DFT results

Task: estimate the HSE06+D3 result for Sb2S2Se in No. 166 (-0.75% isotropic strain within the (0001) plane).
Answer: a 3.878 Å, unit cell dimension c 28.94 Å, mass density 5.109 g/cm³, average nearest-neighbor distance 2.705 Å, d_min(Se–first shell) 2.950 Å and longest Se–neighbour distance in the first coordination sphere 2.950 Å

Q: What does r²SCAN give for Al2NP in No. 31 (+1% isotropic strain within the (001) plane)?
A: The a is 3.459 Å, the b lattice parameter is 6.232 Å, the unit cell dimension c is 5.503 Å, the mass density is 2.770 g/cm³, the average nearest-neighbor distance is 2.025 Å and the d_min(N–first shell) is 1.923 Å.

Q: What does r2SCAN+D3(BJ) give for Ta2Sn2S7Se in No. 156 (+1.5% axial strain in the [11-20] direction)?
A: The a is 3.533 Å, the unit cell dimension c is 23.84 Å, the mass density is 5.761 g/cm³, the average nearest-neighbor distance is 2.520 Å, the d_min(S–first shell) is 2.486 Å and the longest S–neighbour distance in the first coordination sphere is 2.548 Å.

Q: What does r²SCAN give for Hg3SSeTe in Imm2?
A: The a is 4.425 Å, the b lattice parameter is 4.425 Å, the unit cell dimension c is 18.52 Å, the mass density is 7.697 g/cm³ and the average nearest-neighbor distance is 2.665 Å.

Q: What does r²SCAN give for Zr2CN in No. 51?
A: The a is 5.484 Å, the b lattice parameter is 3.255 Å, the unit cell dimension c is 5.622 Å, the mass density is 6.899 g/cm³ and the average nearest-neighbor distance is 2.319 Å.

Task: estimate the HSE06+D3 result for F in Fmmm (at 1 GPa) (remark: doubtful: two programs disagree under rVV10).
Answer: a 3.138 Å, b lattice parameter 5.107 Å, unit cell dimension c 7.141 Å, average nearest-neighbor distance 1.388 Å, d_min(F–first shell) 1.388 Å and longest F–neighbour distance in the first coordination sphere 1.388 Å

Q: What does rev-vdW-DF2 give for rhombohedral WS2?
A: The a is 3.174 Å, the unit cell dimension c is 18.54 Å, the mass density is 7.638 g/cm³, the average nearest-neighbor distance is 2.417 Å, the d_min(W–first shell) is 2.417 Å and the longest W–neighbour distance in the first coordination sphere is 2.418 Å.
In the lab, it shows a = 3.158, c = 18.49 Å (3R) and a density of 7.73 g/cm³ (3R).

Task: estimate the r²SCAN result for BaTiN2 in No. 122.
Answer: a 5.783 Å, unit cell dimension c 8.152 Å, mass density 5.194 g/cm³, average nearest-neighbor distance 2.136 Å, d_min(Ti–first shell) 1.922 Å and longest Ti–neighbour distance in the first coordination sphere 1.922 Å

Q: What does r²SCAN give for PbCO2Cl in No. 12 (-2% isotropic strain within the (010) plane)?
A: The a is 5.812 Å, the b lattice parameter is 5.983 Å, the unit cell dimension c is 9.284 Å, the mass density is 5.926 g/cm³, the average nearest-neighbor distance is 1.857 Å and the d_min(Pb–first shell) is 2.507 Å.
In experiments on PbCO2Cl (C2/m), a = 5.941, b = 5.871, c = 9.421 Å (powder X-ray diffraction, on the paper's own axes).

Q: What does r²SCAN give for Ba2In2O5 in No. 46 (+1.2% axial strain in the [100] direction)?
A: The a is 16.91 Å, the b lattice parameter is 6.101 Å, the unit cell dimension c is 5.961 Å, the mass density is 6.311 g/cm³, the average nearest-neighbor distance is 2.216 Å and the d_min(In–first shell) is 2.049 Å.
In the lab, Ba2In2O5 (Ima2) shows a = 16.754, b = 6.105, c = 5.973 Å (diffraction, on the paper's own axes).

Q: What does HSE06 give for MgZn4SSe4 in No. 119 (-2% axial strain in the [001] direction)?
A: The a is 4.052 Å, the unit cell dimension c is 27.99 Å, the mass density is 4.580 g/cm³, the average nearest-neighbor distance is 2.447 Å, the d_min(Se–first shell) is 2.461 Å and the longest Se–neighbour distance in the first coordination sphere is 2.545 Å.

Q: What does r²SCAN give for Mg3SSeTe in No. 8?
A: The a is 14.13 Å, the b lattice parameter is 4.260 Å, the unit cell dimension c is 5.988 Å, the mass density is 3.168 g/cm³, the average nearest-neighbor distance is 2.536 Å and the mean bond length at the Mg site for 4-fold coordination is 2.611 Å.

Q: What does r²SCAN give for Rb4MgP2 in No. 166?
A: The a is 6.005 Å, the unit cell dimension c is 27.70 Å, the mass density is 2.466 g/cm³ and the average nearest-neighbor distance is 3.004 Å.

Q: What does HSE06 give for CsKH2I4 in I422?
A: The a is 8.279 Å, the unit cell dimension c is 9.488 Å, the mass density is 3.481 g/cm³, the average nearest-neighbor distance is 2.407 Å, the d_min(H–first shell) is 1.908 Å and the longest H–neighbour distance in the first coordination sphere is 1.908 Å.

Task: estimate the HSE06+D3 result for 1T-HfS2 (at 8 GPa).
Answer: a 3.510 Å, unit cell dimension c 5.402 Å, mass density 6.990 g/cm³, average nearest-neighbor distance 2.492 Å, d_min(S–first shell) 2.492 Å and longest S–neighbour distance in the first coordination sphere 2.492 Å
In experiments on HfS2 (CdI2 type, P-3m1) at ambient pressure, a = 3.632 Å. In experiments on HfS2 (hexagonal, P-3m1) at ambient pressure, the density is 6.03 g/cm³ (theoretical density).

Q: What does r²SCAN give for TiMnSb in No. 129?
A: The a is 4.118 Å, the unit cell dimension c is 6.057 Å, the mass density is 7.260 g/cm³ and the average nearest-neighbor distance is 2.564 Å.

Q: What does r²SCAN give for Mg2CuGaSe4 in No. 121 (+0.8% axial strain in the [110] direction)?
A: The a is 5.802 Å, the unit cell dimension c is 11.45 Å, the mass density is 4.289 g/cm³, the average nearest-neighbor distance is 2.466 Å, the d_min(Mg–first shell) is 2.558 Å and the longest Mg–neighbour distance in the first coordination sphere is 2.561 Å.

Q: What does r²SCAN give for FrBe2BO3F2 in R32 (+2% biaxial strain in the (0001) plane)?
A: The a is 4.553 Å, the unit cell dimension c is 21.54 Å, the mass density is 4.353 g/cm³, the average nearest-neighbor distance is 1.633 Å, the d_min(Fr–first shell) is 3.043 Å and the longest Fr–neighbour distance in the first coordination sphere is 3.043 Å.

Q: What does HSE06 give for Cd5Hg3S8 in P3m1 (-3% biaxial strain in the (0001) plane)?
A: The a is 4.053 Å, the unit cell dimension c is 27.91 Å, the mass density is 5.941 g/cm³, the average nearest-neighbor distance is 2.526 Å, the d_min(Cd–first shell) is 2.519 Å and the longest Cd–neighbour distance in the first coordination sphere is 2.535 Å.

Task: estimate the r²SCAN result for In3NPAs in No. 156 (at 4 GPa).
Answer: a 3.934 Å, unit cell dimension c 9.810 Å, mass density 5.865 g/cm³, average nearest-neighbor distance 2.345 Å, d_min(As–first shell) 2.529 Å and longest As–neighbour distance in the first coordination sphere 2.571 Å

Task: estimate the r²SCAN result for CsRb2Au3 in P4/mmm.
Answer: a 4.161 Å, unit cell dimension c 12.46 Å, mass density 6.891 g/cm³ and average nearest-neighbor distance 3.573 Å

Task: estimate the r²SCAN result for InAl3P2As2 in No. 115.
Answer: a 4.011 Å, unit cell dimension c 11.37 Å, mass density 3.701 g/cm³, average nearest-neighbor distance 2.436 Å, d_min(Al–first shell) 2.400 Å and longest Al–neighbour distance in the first coordination sphere 2.442 Å

Q: What does r²SCAN give for hexagonal close-packed Al (-0.8% axial strain in the [0001] direction)?
A: The a is 2.829 Å, the unit cell dimension c is 4.602 Å, the mass density is 2.809 g/cm³, the average nearest-neighbor distance is 2.822 Å, the d_min(Al–first shell) is 2.822 Å and the longest Al–neighbour distance in the first coordination sphere is 2.829 Å.
Experiment gives unstrained Al (phase not stated) a density of 2.7 g/cm³ (293 K, cubic).

Task: estimate the PBEsol result for Ta6NiPt3 in No. 38 (-0.75% isotropic strain within the (100) plane).
Answer: a 4.680 Å, b lattice parameter 4.616 Å, unit cell dimension c 14.90 Å, mass density 17.84 g/cm³, average nearest-neighbor distance 2.691 Å and d_min(Pt–first shell) 2.645 Å